Simulation summary

RaBa16Bi7In7UO48 (P1) | r2SCANh | volume: 15.5 Å³/atom
MgRu3Os3Al2Si7 (P-1) | r2SCAN+rVV10 | volume: 14.0 Å³/atom
CsSeS (P-1) | LDA | volume: 32.1 Å³/atom
CuV2O6 (C2/c) | HSE06 | volume: 12.9 Å³/atom
LiAlTe2 (P-4m2) | r2SCAN+rVV10 | volume: 29.3 Å³/atom
Sc2ReB3 (Cmcm) | r²SCAN | volume: 11.5 Å³/atom
Hf4Zr8C8S5 (P-6m2) | r²SCAN | volume: 14.8 Å³/atom
orthorhombic Ba2SiO4 (Pnma) | r²SCAN | volume: 16.0 Å³/atom; vs observed: volume = 15.84 Å³/atom (diffraction)
BaYAgTe3 (Cmcm) | r²SCAN | volume: 32.9 Å³/atom; vs observed: volume = 31.42 Å³/atom (diffraction)
delafossite AgRhO2 (R-3m) | r²SCAN | volume: 12.8 Å³/atom
TiWFe4BeSi (I4_1md) | r²SCAN | volume: 11.2 Å³/atom
HgZnGeS4 (I-4) | HSE06+D3 | volume: 22.2 Å³/atom
Cs2AuTl2In3Ga (Imm2) | r2SCAN+rVV10 | volume: 31.8 Å³/atom
ilmenite-type LiTaO3 | r²SCAN | volume: 11.2 Å³/atom; vs observed: LiTaO3 (R3c): volume = 10.56 Å³/atom (diffraction)
Ti3Au2C2 (R-3m) | PBEsol | volume: 13.1 Å³/atom
Hf2GaGe2Te (Cmcm) | r2SCAN+rVV10 | volume: 19.2 Å³/atom
SrY3Si4 (Pmmn) | r2SCAN+rVV10 | volume: 22.9 Å³/atom
HfPd2Ag2 (Cmmm) | PBEsol | volume: 16.2 Å³/atom
ZnCl2 (P-3m1) | r2SCAN+rVV10 | volume: 20.9 Å³/atom; vs observed: ZnCl2 (P21/c): volume = 25.33 Å³/atom (diffraction)
Pa(OH)5·H2O (Cm) | r2SCAN+rVV10 | volume: 8.4 Å³/atom
ScHf3Ti5 (P-62m) | r²SCAN | volume: 19.6 Å³/atom
Sr16PdSn7O32 (P-1) | r2SCANh | volume: 14.6 Å³/atom
Pd2Hg2PbTe (Cmcm) | r²SCAN | volume: 23.4 Å³/atom
α-Mg2V2O7 | r²SCAN | volume: 11.7 Å³/atom; vs observed: volume = 11.74 Å³/atom (diffraction)
Cu2ThZrN2Se2 (Pmma) | HSE06 | volume: 17.1 Å³/atom
Cs2Cd3S4 (Ibam) | r²SCAN | volume: 29.9 Å³/atom
KHf3TaC3S2 (R3m) | r²SCAN | volume: 15.3 Å³/atom
KMgH2(BH4) (Cmcm) | r²SCAN | volume: 12.2 Å³/atom
V3WRe5Al (I4/mmm) | LDA | volume: 13.7 Å³/atom
MnP-type PdGe | r²SCAN | volume: 16.1 Å³/atom; vs observed: volume = 15.75 Å³/atom (diffraction)
MgGaI3 (Pnma) | r²SCAN | volume: 36.4 Å³/atom
RuIr2Zn9 (R-3m) | r²SCAN | volume: 13.6 Å³/atom